Computed values

| Formula | Space group | System | Functional | Atomic volume [Å³/atom] | observed |
|---|---|---|---|---|---|
| Ge | R-3 | at 8 GPa | PBE+D3(BJ) | 18.8 | Ge (Fd-3m) at ambient pressure: volume 22.63 Å³/atom (298 K, diffraction) |
| Al2O3 | Pna21 | -1% biaxial strain in the (001) plane | DFT (PBEsol) | 8.9 | unstrained Al2O3 (Pna21): volume 9.03 Å³/atom (diffraction) |
| 4H-silicon carbide | - | pressurized to 8 GPa | DFT (PBE) | 10.2 | SiC (24-layer polytype, R3m) at ambient pressure: volume 10.37 Å³/atom (diffraction) |
| MoSnSi | P3₂12, no. 153 | - | r²SCAN+D3(BJ) | 16.2 | - |
| cooperite (platinum(II) sulfide) | - | +1.5% (100) biaxial strain | GFN1-xTB (tight binding) | 18.7 | unstrained PtS (P42/mmc): volume 18.36 Å³/atom (diffraction) |
| Y₃AlO₆ | Cm, no. 8 | - | DFT (PBE) | 14.4 | - |
| BaAl₂TiO₆ | R32, no. 155 | - | DFT (PBE) | 11.2 | - |
| cubic barium zirconate | - | -1.5% (001) biaxial strain | rigid-ion Morse (force field) | 14.4 | unstrained BaZrO3 (Pm-3m): volume 14.73 Å³/atom (diffraction) |